Calculated properties

terbium vanadate (I41/amd); B3LYP; lattice constant a 7.216 Å; lattice constant c 6.339 Å [observed: a = 7.179, c = 6.324 Å (zircon)]
lead bismuth vanadium oxide (Pb3BiV3O12) (Cc); vdW-DF-cx; lattice constant a 10.743 Å; lattice constant b 15.184 Å; lattice constant c 9.298 Å; cell angle β 125.29 degrees
skutterudite rhodium triantimonide; r2SCAN+D3; lattice constant a 9.262 Å [observed: a = 9.23 Å (CoAs3 type)]
red bronze Mo3KO9 (C2/m); HSE; lattice constant a 15.258 Å; lattice constant b 7.627 Å; lattice constant c 6.398 Å; cell angle β 92.74 degrees
Mg3Al2Si3O12 (Ia-3d); BEEF-vdW; lattice constant a 11.577 Å [observed: a = 11.459 Å (garnet, 298 K, X-ray diffraction)]
CsSbS2 (P21/c); GGA-PBEsol; lattice constant a 7.484 Å; lattice constant b 9.716 Å; lattice constant c 7.116 Å; cell angle β 102.61 degrees [observed: a = 7.715, c = 7.059 Å (structure determination, on the paper's own axes)]
BiAgP2S6 (P-1); B3LYP (remark: it relaxed far from the starting structure); lattice constant a 6.670 Å; lattice constant b 11.057 Å; lattice constant c 12.486 Å; cell angle α 118.61 degrees; cell angle β 88.91 degrees; cell angle γ 95.33 degrees [observed: a = 6.383, b = 7.144, c = 9.537 Å (single crystal, 298 K, single-crystal X-ray diffraction, on the paper's own axes)]
Ni2TaAl (Fm-3m); GGA-PBE; lattice constant a 5.987 Å [observed: a = 5.949 Å (Cu2MnAl type)]
braunite Mn7SiO12; SCAN; lattice constant a 9.424 Å; lattice constant c 18.658 Å [observed: a = 9.408 Å (braunite)]
LuCd4O10B3 (Cm); HSE; lattice constant a 7.922 Å; lattice constant b 15.745 Å; lattice constant c 3.463 Å; cell angle β 100.00 degrees
B2 thallium chloride; r²SCAN; lattice constant a 3.838 Å [observed: a = 3.837 Å (CsCl type)]
pyrite-type NiS2 (Pa-3); PBE0; lattice constant a 5.742 Å [observed: a = 5.677 Å (pyrite type, stoichiometric synthetic sample, X-ray powder diffraction)]